DFT results

[DFT-r2SCAN] Ca2OsO6 (P4_2/mnm): elastic shear modulus = 37 GPa, Young modulus = 99 GPa
[DFT-r2SCAN] δ-WO3: position of the hole polaron level relative to the valence band edge = 1.05 eV, hole self-trapping energy = 0.35 eV
[DFT-r2SCAN] Ru4SnGe2Si (P1): calculated density = 9.79 g/cm3, energy above the convex hull of competing phases = 84 meV/atom, atomization energy per atom = 5.36 eV/atom
[DFT-HSE06] orthorhombic CaTiO3 (Pnma): computed band gap = 3.95 eV [measured: band gap 3.5 eV (powder)]
[derived from the study of a defect (r²SCAN, against HSE06's band edges), and from the study of self-trapping (r²SCAN, with the carrier's self-interaction removed)] Sc3O4F (Cc), point defect H_{i}: ΔE for replacing h⁺ with H⁺ = -1.42 eV
[r²SCAN+rVV10] NaAlSnP2(11-26) surface (R3m): surface energy per unit area = 0.86 J/m^2
[DFT-r2SCAN] Mn2Be6Si(0001) surface (P-3m1): surface energy per unit area = 1.53 J/m^2
[r²SCAN+U] Ti8O13(11-23) surface (R-3): adsorption energy E_ads of H2O on a surface metal or metalloid cation = -0.98 eV, adsorption energy E_ads of NH3 on a surface metal or metalloid cation = -1.18 eV, adsorption energy difference (H2O minus NH3) at a metal or metalloid cation site = 0.20 eV
[DFT-r2SCAN] Mn4Fe4Si7 (I4/mmm), elements: metals: formation energy of the most stable exchange antisite pair = 0.59 eV
[r²SCAN+rVV10] Sn2Te2Se (C2/m): elastic shear modulus = 18 GPa, Young modulus = 47 GPa
[r²SCAN+rVV10] RbAlTiO4 (I-4): formation energy per atom = -3.06 eV/atom
[DFT-r2SCAN] Cs3Ge9Si14 (Pm-3): net magnetization = 0.00 μB per atom
[DFT-r2SCAN] PdCu3Sb2 (P4mm): computed band gap = 0.00 eV
[r²SCAN+rVV10] TlZr2AsTe2 (P-3m1): formation energy per atom = -1.01 eV/atom
[HSE06, with the vacuum from r²SCAN+rVV10] NaNbMo2S6(0001) surface (P-3), against: TiO2: HSE06-calculated ionization energy (IE) = 5.87 eV, E_vac − E_C (HSE06) = 4.84 eV
[DFT-r2SCAN] Cs2ZnGeS4 (C2): formation energy per atom = -1.11 eV/atom
[r²SCAN+U ΔSCF, scaled to measurement] La2Be2O5 (C2/c): predicted lowest Ce³⁺ 4f → 5d excitation energy = 3.58 eV
[DFT-r2SCAN] Li15Mg3N7 (P3m1): formation energy per atom = -0.55 eV/atom
[the study of adsorption in HSE06+D4 (starting from r²SCAN's structures)] Cu2BeSiS4(102) surface (I-42m), slab: large: energy of adsorption of CO from the D4-corrected HSE06 hybrid functional = -0.72 eV
[r²SCAN+rVV10] Cd4ZnBe3S8 (Pc): bulk modulus = 76 GPa
[the study of adsorption in HSE06 (starting from r²SCAN's structures)] hexagonal La2O3 (P-3m1), (01-11) surface, slab: large: energy of adsorption of OH from the Heyd–Scuseria–Ernzerhof (HSE06) functional = 1.25 eV
[DFT-r2SCAN] BaScO2F (P4/mmm): formation energy per atom = -3.71 eV/atom
[DFT-r2SCAN] ZnGa2O4 spinel: calculated density = 6.18 g/cm3, energy above the convex hull of competing phases = -54 meV/atom, atomization energy per atom = 4.66 eV/atom [measured: density 6.1544 g/cm³]
[r²SCAN+U+rVV10] GeV2F12 (R-3): formation energy per atom = -2.81 eV/atom
[DFT-r2SCAN] LiScRh4Ga2 (R-3m): elastic shear modulus = 76 GPa, Young modulus = 199 GPa
[r²SCAN+rVV10] NaBa4Sb3 (Pnma): volume per atom = 40.1 Å³ per atom
[r²SCAN+rVV10] Ca4BiO6 (R3): net magnetization = 0.00 μB per atom
[DFT-r2SCAN] Bi2NiO4(111) surface (P4/ncc), no spin: surface energy per unit area = 0.68 J/m^2
[RPA, on RPBE's structures] PdIn3(100) surface (Pnma), sites: 1 (remark: relaxed again to a volume 9% larger than its try's): H adsorption energy (RPA) = 0.32 eV
[r²SCAN+U] geikielite (MgTiO3) (R-3): volume per atom = 10.3 Å³ per atom [measured: volume 10.25 Å³/atom (diffraction)]
[DFT-HSE06] GdPaO4 (R-3m): computed minimum direct band gap = 5.04 eV
[DFT-r2SCAN] YThSi2 (C2/c): volume per atom = 23.2 Å³ per atom